{"compound": "Cu4HfGeO8", "space_group": "C2/m, no. 12", "method": "PBEsol", "volume [Å^3/atom]": 11}
{"compound": "C5FeO5", "space_group": "C2/c, no. 15", "method": "r2SCAN+rVV10", "volume [Å^3/atom]": 15, "measured": "volume 16.01 Å³/atom (diffraction)"}
{"compound": "Co3Ni5", "space_group": "P4/mmm, no. 123", "method": "PET-OMat-S (machine-learned potential)", "volume [Å^3/atom]": 11}
{"compound": "ordered In0.5Al0.5N", "space_group": "P-3m1, no. 164", "method": "r2SCAN", "volume [Å^3/atom]": 13}
{"compound": "Nb6V7", "space_group": "R-3m, no. 166", "method": "HSE06", "volume [Å^3/atom]": 16}
{"compound": "SrCaPd2CuGe3", "space_group": "P1, no. 1", "method": "HSE06", "volume [Å^3/atom]": 21}
{"compound": "carbon disulphide", "space_group": "P63/mmc, no. 194", "system": "at 1.5 GPa", "method": "r2SCAN+D3(BJ)", "volume [Å^3/atom]": 13}
{"compound": "TiV3Rh12", "space_group": "Im-3m, no. 229", "method": "r2SCAN", "volume [Å^3/atom]": 14}
{"compound": "CaCoAuSi2", "space_group": "I-4m2, no. 119", "method": "HSE06", "volume [Å^3/atom]": 18}
{"compound": "silver indium telluride", "space_group": "I-42d, no. 122", "method": "r2SCAN", "volume [Å^3/atom]": 34, "measured": "volume 33.02 Å³/atom (diffraction)"}
{"compound": "Cu2Al5", "space_group": "R-3m, no. 166", "system": "-0.8% biaxial strain in the (0001) plane", "method": "SevenNet-l3i5 (machine-learned potential)", "volume [Å^3/atom]": 15}
{"compound": "Ti6Fe2Co3Ir", "space_group": "I4mm, no. 107", "system": "-1.5% biaxial strain in the (110) plane", "method": "PBEsol", "volume [Å^3/atom]": 13}